DFT results

| crystal | space group | case | method | volume [Å³ per atom] | expt. |
|---|---|---|---|---|---|
| As2B3GaN2 | P3m1, no. 156 | - | r2SCAN+rVV10 | 13.4 | - |
| InP | P63/mmc, no. 194 | - | GFN1-xTB (tight binding) | 20.6 | InP (F-43m): volume 25.41 Å³/atom (diffraction) |
| NbO4Sc | P-4m2, no. 115 | - | PBEsol | 10.4 | - |
| 1T-TiTe2 | P-3m1 | - | LDA | 24.3 | volume 26.76 Å³/atom (diffraction) |
| AlN3Y2 | R3, no. 146 | - | PBEsol | 14.8 | - |
| C2Co3Fe3Pb2 | P-4m2, no. 115 | - | PBEsol | 11.3 | - |
| GeMg4O8Si | P3m1, no. 156 | - | rigid-ion Morse (force field) | 11.1 | - |
| N2OTi2 | Cmc21, no. 36 | - | PET-OMat-S (machine-learned potential) | 16.6 | - |
| B2 AlRu | - | at 6 GPa | PBE | 13.2 | AlRu (Pm-3m) at ambient pressure: volume 13.39 Å³/atom (diffraction) |
| B6La | Pm-3m, no. 221 | - | r2SCAN | 10.2 | volume 10.26 Å³/atom (diffraction) |
| GaAlP2 | P-4m2 | - | GFN1-xTB (tight binding) | 21.9 | - |
| GeO4Si | P2/c, no. 13 | +2% biaxial strain in the (001) plane | PET-OMAD-S (machine-learned potential) | 8.7 | - |